Calculated properties

With r²SCAN, we obtain for Al₂ReMoSi₂ (space group P4mm) a bulk modulus of 202 GPa.

With r²SCAN, we obtain for Au3Al (space group Pm-3m) a bulk modulus of 152 GPa.

With r²SCAN, we obtain for Ti₃Ba₃H₂O₇ (space group P4/mmm) a bulk modulus of 137 GPa.

With r²SCAN, we obtain for chalcopyrite InCuTe₂ a bulk modulus of 49 GPa. As measured, it has a bulk modulus of 45 GPa (at room temperature).